Calculated properties

formula	symmetry	system	functional	remark	bulk elastic modulus [GPa]	expt.
GaN	Fm$\bar{3}$m	with the lattice vectors of AlN	PET-OMat-S (machine-learned potential)	-	358	GaN (NaCl type, Fm-3m): bulk modulus 208 GPa (high-pressure phase, equation-of-state fit, high-pressure X-ray diffraction)
Ga$_{2}$PAs	R3m	-	SevenNet-0 (machine-learned potential)	-	66	-
TiSiC$_{2}$	Pm	-	PET-OMat-S (machine-learned potential)	-	176	-
ScSbSe$_{2}$Te	R3m	-	SevenNet-l3i5+D3(BJ) (machine-learned potential)	-	37	-
TaWCSi	C2/m	-	MACE-MPA-0 (machine-learned potential)	-	258	-
Pb$_{3}$HgVP$_{4}$	P$\bar{4}$3m	-	PET-MAD-S 1.6 (machine-learned potential)	doubtful: the cell is unstable against strain in DFT	49	-
S	P3$_{1}$21	-	PET-MAD-S 1.6+D3(BJ) (machine-learned potential)	-	14	S (orthorhombic, Fddd): bulk modulus 7.7 GPa
vulcanite CuTe	Pmmn	-	rev-vdW-DF2	-	29	-
Al2GaInO6	Cm, monoclinic	-	MACE-MPA-0 (machine-learned potential)	-	150	-
Eu2HgAl	Fm-3m	-	PET-OMat-S (machine-learned potential)	-	34	-
Ni	-	-	AM05	-	227	bulk modulus 180 GPa (fcc)
NbMo	Pm-3m	-	SevenNet-0 (machine-learned potential)	-	225	-
Mo$_{4}$S$_{2}$Se$_{3}$Te$_{3}$	P3m1	-	PBE+D3(BJ)	-	54	-
Ba4Y2ScGaSe10	Cm	-	PET-OMat-S (machine-learned potential)	-	30	-
WTa$_{3}$Si$_{2}$Ge$_{2}$	Pm	-	SevenNet-0 (machine-learned potential)	doubtful: it relaxed to a cell whose proportions differ from the given one's by over 8%	178	-
GaSb	-	-	PBE+D3(BJ)	-	51	bulk modulus 56.5 GPa
SbFe$_{3}$O$_{6}$	R3	-	PET-OMat-S (machine-learned potential)	-	146	-
Sb2WO6	Aea2	-	PET-OMAD-S (machine-learned potential)	-	75	-
cubic GeSe	-	-	PBE	-	59	GeSe (Pnma): bulk modulus 37.9 GPa
ZnNi3O4	R-3m	-	rigid-ion Morse (force field)	-	193	-
La$_{3}$InC	Pm$\bar{3}$m	-	PET-OMat-S (machine-learned potential)	-	53	-
Li	Im-3m	started as I-43d	PBE+D3(BJ)	-	16	bulk modulus 11.5 GPa (compressibility)
BaSrW$_{2}$O$_{8}$	I$\bar{4}$	-	PBEsol	-	67	-
Ba$_{4}$SrO$_{5}$	I4/mmm	-	rigid-ion Morse (force field)	-	59	-